Benchmark for NdCrAsO (P4/nmm)

Volume: calculated: DFT (r2SCAN) 18.14 Å³/atom | lab: 17.49 Å³/atom (300 K, diffraction)